First-principles data

GaP
functional: LDA
cell volume per atom: 19.7 Å³/atom
experiment: volume = 20.24 Å³/atom (diffraction)

inverse perovskite InSc$_3$N
functional: PBE
cell volume per atom: 17.9 Å³/atom
experiment: volume = 17.60 Å³/atom (diffraction)

hcp Mg, +3% equibiaxial strain in (0001)
functional: PBEsol
cell volume per atom: 23.5 Å³/atom
experiment: unstrained Mg (P63/mmc): volume = 23.79 Å³/atom (diffraction)

GaAgPtRu in F$\bar{4}$3m
functional: rVV10
cell volume per atom: 15.8 Å³/atom